Computed values

At the GAM level, Cu2HgSiSeS3 (Cm, No. 8) shows an electron band mass of 0.15 mₑ.

According to N12, CdZnSSe (P-4m2, No. 115) (remark: without LO-TO splitting) has an ω_max(Γ) of 297 1/cm.

At the DFT (PBEsol) level, TaRu2 (Cmmm, No. 65) shows an enthalpy of formation of -0.23 eV/atom.

According to GAM, CuSbS (Pmn2_1, No. 31) has a V/N of 21.5 Å^3/atom.

According to optB86b-vdW, Li2MgHgF6 (R3, No. 146) (remark: doubtful: it includes the strain energy of another functional's geometry) has an enthalpy of formation of -2.77 eV/atom.

According to hybrid DFT (HSE06), Al2NP (Pmn21) (+2% biaxial strain in the (001) plane) has a calculated Eg of 1.05 eV.

According to HISS+SOC, Ba2AlSbO6 (Fm-3m, No. 225) (remark: doubtful) has an orientationally averaged effective hole mass (harmonic average) of 0.976 mₑ.

At the hybrid DFT (HSE06) level, Li2ScBS4 (I-4, No. 82) (keeping the Li2AlBS4 lattice) shows a calculated lowest direct band-gap energy E_dir of 3.690 eV.

According to optB88-vdW, Rh2Ni3 (Immm, No. 71) (-1.5% (100) biaxial strain) has a calculated Eg of 0.00 eV.

According to DFT-LDA, Nb4VZn (Amm2, No. 38) has an average DOS within approximately ±0.4 eV of the Fermi level of 1.093 states/eV per atom.

At the hybrid DFT (HSE06) level, BaSbAs (Amm2, No. 38) shows a V/N of 32.6 Å^3/atom.

According to optB88-vdW, Ag2AsS3 (Imm2, No. 44) (-1.5% (100) biaxial strain) has an energy relative to the unstrained structure of 2.239 meV per atom and an average in-plane stress (σxx + σyy)/2 (tensile > 0) of -1.027 GPa.

At the DFT (PBEsol) level, Cu2InGaSe4 (I-4, No. 82) shows an enthalpy of formation of -0.43 eV/atom.

Measurements on unstrained TiO2 (P42/mnm) find an electronic permittivity of 6.34 (average over crystal directions). Measurements on unstrained TiO2 (anatase, I41/amd) find a refractive index of 2.6 (at 589 nm, single listed index). According to DFT (r2SCAN), TiO2-II (Pbcn) (+3.6% shear strain between [001] and [100]) has a lowest ω_opt(Γ) (< 0 if imaginary) of 145.5 1/cm, an orientationally averaged electronic relative permittivity εr,∞ of 6.702 and a n∞ (orientational average) of 2.589.

According to DFT (r2SCAN), SiCN2 (Pmn2_1, No. 31) has a longest C bond length in the first coordination shell of 1.556 Å.

According to hybrid DFT (HSE06), Nb2V2CN3 (P3m1) has a calculated Eg of 0.00 eV.

At the hybrid DFT (HSE06) level, HfTaNbAl9 (Fmm2, No. 42) shows an enthalpy of formation of -0.44 eV/atom.

According to PBEsol+D3, LiCa2AsO (P4/mmm, No. 123) (remark: without LO-TO splitting) has an ω_max(Γ) of 451 1/cm.

According to DFT (PBEsol), CaMg5As4 (P-3m1) has an orientationally averaged effective hole mass (harmonic average) of 0.201 mₑ, a VRH shear modulus G of 30.88 GPa, a Hill Young's modulus EH of 78.06 GPa, a C11 of 102.5 GPa and a C12 of 44.12 GPa.

According to BLYP, 3R beta-CuCNS (uniaxial [11-20] strain of +1%) has an energy relative to the unstrained structure of 0.199 meV per atom and a uniaxial tensile stress (negative in compression) of 0.320 GPa.

According to MS-B86bl, Au2AgZn (P4/mmm) has a V/N of 16.3 Å^3/atom.

According to optB88-vdW, TaSe2 (R-3m) (remark: without LO-TO splitting) has an ω_max(Γ) of 256 1/cm.

At the BEEF-vdW level, YMn2O6 (P-31m, No. 162) shows a magnetic moment of 0.56 μ_B/atom.

According to PET-MAD-S 1.6+D3(BJ) (machine-learned potential), FrLiCdTeSe (C222_1, No. 20) has a lowest ω_opt(Γ) (< 0 if imaginary) of 34.72 1/cm.

According to rVV10, AuSbO4 (C2/c) (remark: doubtful) has an orientationally averaged effective hole mass (harmonic average) of 4.295 mₑ.

At the DFT (r2SCAN) level, MgInAlO4 (R3m, No. 160) (uniaxial [0001] strain of +1%) shows a calculated Eg of 3.26 eV.

At the hybrid DFT (HSE06) level, Ba2LaTaO6 (C2/m, No. 12) shows a lattice parameter along the a axis of 10.51 Å, a b of 6.088 Å, a c-axis length of 6.149 Å, a crystallographic density Dx of 7.125 g/cm3, a mean NN distance of 2.176 Å and a β (conventional cell) of 125.1 deg.

According to BLYP, LaRh2SiAs (I4mm, No. 107) has an average DOS within approximately ±0.2 eV of the Fermi level of 0.648 states/eV per atom.

At the TM level, aluminium monoxycarbide (P-4m2, No. 115) (-1% (001) biaxial strain) shows an energy relative to the unstrained structure of 1.545 meV per atom and an average in-plane stress (σxx + σyy)/2 (tensile > 0) of -2.219 GPa.

Experiment gives SiC (6H, P63mc) at ambient pressure a band gap of 2.86 eV (298 K, indirect). According to HSEsol, carborundum (Cmmm, No. 65) (P = 3 GPa) has a calculated Eg of 0.00 eV.

At the hybrid DFT (HSE06) level, YCu2Ga2 (I4/mmm, No. 139) shows a lowest ω_opt(Γ) (< 0 if imaginary) of 95.40 1/cm.

At the DFT (PBEsol) level, KRhSe2 (R3m, No. 160) shows an enthalpy of formation of -0.73 eV/atom.